DFT results

Ca4AsP11 (P1)
functional: HSE06
remark: without LO-TO splitting
top zone-centre optical mode: 488 cm⁻¹

K2AlInTe4 (I-42m)
functional: WC
remark: without LO-TO splitting
top zone-centre optical mode: 297 cm⁻¹

Al4Ge2LaNi (R-3m), -2% biaxial strain in the (0001) plane
functional: r2SCAN
remark: without LO-TO splitting
top zone-centre optical mode: 335 cm⁻¹

NbS2 (R-3m), at 1 GPa
functional: HSE06+D3(BJ)
remark: without LO-TO splitting
top zone-centre optical mode: 437 cm⁻¹
experiment: NbS2 (3-layer polytype, R3m) at ambient pressure: highest zone-centre phonon = 450 cm⁻¹ (Raman spectroscopy)

Cd4Se7Zn3 (R3m)
functional: PET-OMat-S (machine-learned potential)
remark: without LO-TO splitting
top zone-centre optical mode: 218 cm⁻¹

rock-salt CaO (Fm-3m), +2% biaxial strain in the (110) plane, other dimensions held
functional: rigid-ion Morse (force field)
remark: without LO-TO splitting
top zone-centre optical mode: 366 cm⁻¹
experiment: unstrained CaO (Fm-3m): highest zone-centre phonon = 311 cm⁻¹

Cu6S4Se4SnW (Imm2)
functional: r2SCAN
remark: without LO-TO splitting
top zone-centre optical mode: 427 cm⁻¹

Mg3BeSe2Te2 (R3m)
functional: HSE06
remark: without LO-TO splitting
top zone-centre optical mode: 472 cm⁻¹

LaO6TaTi (P-31c), -0.5% biaxial strain in the (0001) plane
functional: PBEsol
remark: without LO-TO splitting
top zone-centre optical mode: 746 cm⁻¹

Mg2Pb4SSe4Te (C2/m)
functional: r2SCAN
remark: without LO-TO splitting
top zone-centre optical mode: 201 cm⁻¹

VAu5 (P4/mmm)
functional: PBEsol
remark: not the ground state; doubtful; without LO-TO splitting
top zone-centre optical mode: 247 cm⁻¹

MgS4Se2Zn5 (P3m1), +1% biaxial strain in the (0001) plane
functional: r2SCAN
remark: without LO-TO splitting
top zone-centre optical mode: 388 cm⁻¹

AsPRh2Ti2 (P-4m2)
functional: PBEsol
remark: without LO-TO splitting
top zone-centre optical mode: 327 cm⁻¹

KRhS2 (P-3m1)
functional: AM05
remark: without LO-TO splitting
top zone-centre optical mode: 324 cm⁻¹

zinc-blende ILi
functional: PBEsol
remark: without LO-TO splitting
top zone-centre optical mode: 268 cm⁻¹
experiment: ILi (Fm-3m): highest zone-centre phonon = 144 cm⁻¹ (film, far-infrared transmission)

C2HfNb (P-6m2)
functional: r2SCAN
remark: doubtful: two programs disagree under PBEsol; without LO-TO splitting
top zone-centre optical mode: 677 cm⁻¹

Cs3RbS2 (P-4m2), at 0.5 GPa
functional: LDA
remark: without LO-TO splitting
top zone-centre optical mode: 193 cm⁻¹

V5Mo2 (I4/mmm)
functional: PBEsol
remark: without LO-TO splitting
top zone-centre optical mode: 294 cm⁻¹

BGa3P4 (P-4m2), +2.25% biaxial strain in the (001) plane, other dimensions held
functional: LDA
remark: without LO-TO splitting
top zone-centre optical mode: 614 cm⁻¹

MgNiSc (I4mm)
functional: PBEsol
remark: without LO-TO splitting
top zone-centre optical mode: 282 cm⁻¹

cubic Laves phase Co2Ti, +2% biaxial strain in the (110) plane
functional: PBEsol
remark: without LO-TO splitting
top zone-centre optical mode: 376 cm⁻¹

Be2BiP3Si2 (C2)
functional: PBEsol
remark: without LO-TO splitting
top zone-centre optical mode: 589 cm⁻¹

pyrite PdSe2, at 16 GPa
functional: PBEsol
remark: without LO-TO splitting
top zone-centre optical mode: 257 cm⁻¹
experiment: PdSe2 (orthorhombic puckered pentagonal layered, Pbca) at ambient pressure: highest zone-centre phonon = 271.5 cm⁻¹ (300 K, Raman)

AgCuLaSc (F-43m)
functional: PET-OMat-S (machine-learned potential)
remark: without LO-TO splitting
top zone-centre optical mode: 147 cm⁻¹

Al3As3GaP (P3m1)
functional: PBEsol
remark: without LO-TO splitting
top zone-centre optical mode: 426 cm⁻¹

Cr3Si (Pm-3n), -3.6% biaxial strain in the (110) plane, other dimensions held
functional: r2SCAN
remark: without LO-TO splitting
top zone-centre optical mode: 501 cm⁻¹

H4Lu2S2Sr (I4/mmm)
functional: HSE06
remark: without LO-TO splitting
top zone-centre optical mode: 1134 cm⁻¹

Ba2La2InGa3Al4 (I4mm)
functional: r2SCAN
remark: without LO-TO splitting
top zone-centre optical mode: 281 cm⁻¹

InPdSn (P42/mmc)
functional: PET-MAD-S 1.6 (machine-learned potential)
remark: without LO-TO splitting
top zone-centre optical mode: 172 cm⁻¹

Ba2Zn (Amm2)
functional: PET-OMat-S (machine-learned potential)
remark: doubtful: it relaxed to a cell whose proportions differ from the given one's by over 8%; without LO-TO splitting
top zone-centre optical mode: 93 cm⁻¹

B3P2Sb (Imm2), at 4 GPa
functional: r2SCAN
remark: without LO-TO splitting
top zone-centre optical mode: 817 cm⁻¹

Sn3Te2Se (R32)
functional: HSE06
remark: without LO-TO splitting
top zone-centre optical mode: 99 cm⁻¹